HgAgSI(010) surface [P2$_1$2$_1$2$_1$], film 11.3 angstroms in thickness | DFT-LDA | CBM depth below vacuum: 4.42 eV
Mo2Ga2C [P63/mmc], Fe substituting for Mo, 1 in 16 | r2SCAN meta-GGA | substitution energy E$_{sub}$: 0.69 eV
NiO$_2$F(110) surface [C222$_1$], film 11.9 angstroms in thickness | HSE06 hybrid DFT (remark: doubtful: the cells may be in different spin or electronic states, so their differences needn't come from the stated change) | net spin moment: 0.25 μ_B/atom
CuCoRu$_2$ [P$\bar{6}$m2], neutral ruthenium antisite on the copper site, supercell of 36 atoms | DFT (PBEsol) (remark: doubtful) | total spin magnetic moment of the cell: 8.349 μB
powellite (MoCaO$_4$), hydrogen substituting for oxygen, 1 out of 16 | DFT-LDA | theoretical largest gap near E$_F$: 3.029 eV | theoretical energy of the lowest unoccupied state relative to the highest occupied state: 0.373 eV; vs experimental value: undoped MoCaO4 (tetragonal scheelite, I41/a): band gap 3.79 eV (powder, UV-vis diffuse reflectance)
Hf3ZrSe3Te5 [P3m1], neutral Hf interstitial, 48-atom cell, from the pure elements | r²SCAN+D3(BJ) | formation energy E$_f$: -0.25 eV
In$_5$RhYb [P4/mmm], calcium substituting for ytterbium, 1 out of 4 | HSE12s (remark: doubtful) | DOS near E$_F$ (about ±0.4 eV): 0.333 states/eV per atom
Fe2Pt [I41/amd], (001) surface, 5.6 Å film | MEAM (force field) | surface energy: 2.82 J/m^2
Pt3AgCu8 [C2/m] | r2SCAN meta-GGA | E$_{form}$: -0.11 eV/atom
BaIr2Sn2 [P4/nmm] | HSE06 hybrid DFT | DOS near E$_F$ (about ±0.2 eV): 0.448 states/eV per atom
(100)-oriented monoclinic AuCl$_{2}$K surface [C2/m], 12.2 Å film | HSE06 hybrid DFT | theoretical direct band gap: 5.193 eV
AlGa$_3$In$_2$N$_6$ [R3], carbon substituting for nitrogen (site 4 of 4), 1 out of 12 | TM | total spin magnetic moment of the cell: 1 μB | highest spin magnetic moment among all atomic sites: 0.261 μB
RhInO$_3$ perovskite(100) surface, film 5.4 angstroms in thickness | HISS | CBM depth below vacuum: 4.56 eV
Mn(111) surface [Pm$\bar{3}$n], film 4.1 angstroms in thickness | DFT (PBEsol) (remark: doubtful) | E$_{vac}$ − E$_F$: 3.71 eV; vs experimental value: Mn (I-43m): work function 3.76 eV (photoelectric)
Bi$_2$Se$_2$Te(100) surface [Immm], film 8.5 angstroms in thickness | HSE12s | valence band maximum below the vacuum level: 5.65 eV
Sr2CaI6, Se substituting for I (next to 2 Ca and 1 Sr) in a sheet, 1 in 18 | HSE06 hybrid DFT | theoretical largest gap near E$_F$: 2.806 eV | theoretical energy of the lowest unoccupied state relative to the highest occupied state: 2.022 eV | total spin magnetic moment of the cell: 1 μB | highest spin magnetic moment among all atomic sites: 0.619 μB
Pd$_2$CaGeSi(100) surface [I4mm], film 6.3 angstroms in thickness | HSE06 hybrid DFT | theoretical energy gap: 0.00 eV
SnHgCu$_2$SeTe$_3$ [Cm], arsenic substituting for selenium, 1 out of 4 | r2SCAN meta-GGA | substitution energy E$_{sub}$: 0.77 eV
Al$_5$NAs$_4$ [Cm], neutral arsenic antisite on the aluminum site (site 2 of 5), pure-element reservoirs, 50-atom supercell | HSE06 hybrid DFT (remark: doubtful: it includes the strain energy of another functional's geometry) | formation energy E$_f$: 2.79 eV
Pt$_5$Ba$_2$Si [I4mm], gallium substituting for silicon, 1 out of 4 | r2SCAN meta-GGA | DOS near E$_F$ (about ±0.4 eV): 0.355 states/eV per atom
BiBaLiI$_3$Cl$_3$ [P1] | SevenNet-l3i5 (machine-learned potential) | E$_{form}$: -1.46 eV/atom
Ga$_6$Sr(101) surface [P4/nbm], film 9.5 angstroms in thickness | HSE06 hybrid DFT (remark: doubtful) | DOS near E$_F$ (about ±0.2 eV): 0.304 states/eV per atom
Ga$_3$SiCN$_3$ [Pm], neutral carbon-site vacancy, supercell of 32 atoms | DFT (PBEsol) | total spin magnetic moment of the cell: 1.998 μB | highest spin magnetic moment among all atomic sites: 0.095 μB
ZnNiPtHf [I$\bar{4}$m2], zirconium substituting for hafnium, 1 out of 8 | optPBE-vdW (remark: doubtful: it includes the strain energy of another functional's geometry) | substitution energy E$_{sub}$: 0.09 eV
Ir$_2$LaGe$_2$(100) surface [P4/nmm], film 4.3 angstroms in thickness | r2SCAN meta-GGA | nearest-neighbor distance averaged over all atoms: 2.562 Å | z$_{max}$ − z$_{min}$ of the slab's atomic positions: 2.513 Å | separation of the closest pair of atoms: 2.436 Å
PdMoHf$_2$ [P4/mmm] | HISS | DOS near E$_F$ (about ±0.2 eV): 0.493 states/eV per atom | mean Fermi velocity ⟨v$_F$⟩: 5.535 10⁵ m/s
Pd$_5$Ti$_3$ [P4/mmm] | LAK | DOS near E$_F$ (about ±0.4 eV): 0.667 states/eV per atom
Co5Pt3Pd2 [P4/mmm] | DFT (PBEsol) | elastic tensor component C$_{13}$: 171.6 GPa | elastic tensor component C$_{33}$: 323.8 GPa | elastic tensor component C$_{44}$: 142.0 GPa | highest spin magnetic moment among all atomic sites: 1.915 μB | Voigt-Reuss-Hill Poisson ratio ν$_{VRH}$: 0.287
Ag$_3$FeF$_7$ [Cmmm] | DFT (PBEsol) (remark: not the ground state) | DOS near E$_F$ (about ±0.4 eV): 0.525 states/eV per atom | spin polarization near E$_F$: 37.81 % | highest spin magnetic moment among all atomic sites: 3.806 μB
ScY$_3$C$_2$Se$_2$(11$\bar{2}$0) surface [P3m1], film 3.7 angstroms in thickness | HSE06 hybrid DFT | surface energy: 0.99 J/m^2
In$_2$Cu$_2$PbMg$_2$ [C2/m] | DFT (PBEsol) | mean Mg–neighbor distance (4 nearest neighbors): 2.742 Å | mean Pb–neighbor distance (4 nearest neighbors): 2.811 Å
wurtzite CdS [P6$_3$mc], germanium substituting for sulfur, 1 out of 24 | DFT (PBEsol) | total spin magnetic moment of the cell: 2 μB | highest spin magnetic moment among all atomic sites: 0.502 μB